RbHgAuSnTe4 in No. 5 was studied in r²SCAN, where its atomic volume equals 38 A^3/atom. Within r²SCAN, Bi8WMo2TeO24 in No. 4 is found to have an atomic volume of 14 A^3/atom. ordered Ga0.5Al0.5P in No. 33 was studied in r²SCAN, where its atomic volume equals 20 A^3/atom. Mg3Rh4Al in No. 229 was studied in r²SCAN, where its atomic volume equals 14 A^3/atom. C2Te in No. 166 was studied in r²SCAN+rVV10, where its atomic volume equals 19 A^3/atom. In the lab, CuSCN (Pbca) shows a volume of 16.53 Å³/atom (diffraction). Within HSE06, 3R β-CuSCN is found to have an atomic volume of 18 A^3/atom. Within r²SCAN, Be2Ge5N8 in No. 12 is found to have an atomic volume of 10 A^3/atom. Experimentally, BiB3O6 (C2) has a volume of 11.13 Å³/atom (diffraction). Within r²SCAN, BiB3O6 in No. 29 is found to have an atomic volume of 9 A^3/atom. TlAl2As3 in Cc was studied in r²SCAN+rVV10, where its atomic volume equals 25 A^3/atom. Within HSE06, Zn2GaO2N in No. 156 is found to have an atomic volume of 12 A^3/atom. Ga2Al3SI9 in P1 was studied in r²SCAN, where its atomic volume equals 44 A^3/atom. BaWNF5 in No. 4 was studied in HSE06, where its atomic volume equals 17 A^3/atom. Within r²SCAN+rVV10, PtSnO3 in No. 148 is found to have an atomic volume of 16 A^3/atom. Within r²SCAN+U, La2FeInO6 in No. 12 is found to have an atomic volume of 13 A^3/atom. Within r²SCAN, ZnAl2SiN4 in No. 82 is found to have an atomic volume of 10 A^3/atom. Within HSE06, cubic perovskite RbPaO3 is found to have an atomic volume of 17 A^3/atom. Experiment gives MgMoTeO6 (P21212) a volume of 13.12 Å³/atom (296 K, diffraction). Within r²SCAN+rVV10, MgMoTeO6 in No. 18 is found to have an atomic volume of 13 A^3/atom. Au2Cd3 in No. 63 was studied in r²SCAN, where its atomic volume equals 19 A^3/atom. NiO2 in Pnnm was studied in r²SCAN+U, where its atomic volume equals 9 A^3/atom. MgW2O7 in No. 11 was studied in r²SCANh, where its atomic volume equals 14 A^3/atom. Measurements on PdZn (P4/mmm) find a volume of 14.06 Å³/atom (diffraction). CsCl-type PdZn was studied in r²SCAN, where its atomic volume equals 14 A^3/atom. Within r²SCAN, CsRbHfWB2O9 in No. 9 is found to have an atomic volume of 19 A^3/atom. Within r²SCAN, Li2LuYFe2H12 in P-4m2 is found to have an atomic volume of 8 A^3/atom. Within r²SCAN, ZnGa4N5 in No. 82 is found to have an atomic volume of 11 A^3/atom.